Simulation summary

With r²SCAN+rVV10, we obtain for AcOF [F-43m] an energy of formation of -4.14 eV per atom.
With DFT (r2SCAN), we obtain for Mn3Fe(102) surface [Pmmm] a work function of 4.29 eV.
Calculations on Ta3O7F [Cmmm] with DFT (r2SCAN) yield a density of 8.36 g/cm³, an energy above competing phases of 62 meV/atom and a cohesive energy of 7.16 eV/atom.
With r²SCAN+rVV10, we obtain for ZnIn2SnO6 [R3] a bulk modulus of 183 GPa.
Calculations on Na3PS4 [I-43m] with r²SCAN+rVV10 yield a density of 2.29 g/cm³, an energy above competing phases of 6 meV/atom and a cohesive energy of 3.46 eV/atom. Measurements on Na3PS4 (I-43m) find a density of 2.2 g/cm³ (cubic, approximate value).
With r²SCAN+DMFT at 600 K with a fixed double counting, paramagnetic, we obtain for Mn2Ga3 [P4/m] a paramagnet's gap by DMFT of 0.0 eV, a largest instantaneous local moment along one axis by DMFT of 3.15 μB and a paramagnet's largest lasting local moment along one axis by DMFT of 2.80 μB.
Calculations on ordered TiIn0.8Al0.2 [P4/mmm] with DFT-PBEsol yield a volume of 17.9 Å³ per atom.
Calculations on ordered ZnSe0.5S0.5 [P-4m2] with DFT (r2SCAN) yield a net moment of 0.00 μB per atom.
Calculations on the (0001) surface of Cu3Si [P63/mmc] with DFT (r2SCAN) yield a surface energy of 1.20 J/m².
With DFT (r2SCAN), we obtain for Hf3Al3C5 [P63/mmc] a shear modulus of 174 GPa and a Young's modulus of 411 GPa.
Calculations on CuCrO2 [R-3m] with r²SCAN+U+rVV10 yield a bulk modulus of 174 GPa. As measured, it has a bulk modulus of 156 GPa (3-layer polytype, powder, synchrotron XRD in diamond anvil cell).
Calculations on NiNb2O6 [P42/mnm] with DFT (r2SCAN) yield a net moment of 0.00 μB per atom.
With r²SCAN+rVV10, we obtain for LaAg2Bi2 [P4/nmm] a net moment of 0.00 μB per atom.
With r²SCAN+rVV10, we obtain for P4N4F8 [P21/c] a bulk modulus of 15 GPa.
Calculations on MnIr3 [Pm-3m] with DFT (r2SCAN) yield a net moment of 0.00 μB per atom.
Calculations on CoMn2O4 [I41/amd] with r²SCAN+U yield a density of 5.07 g/cm³ and an energy above competing phases of -28 meV/atom.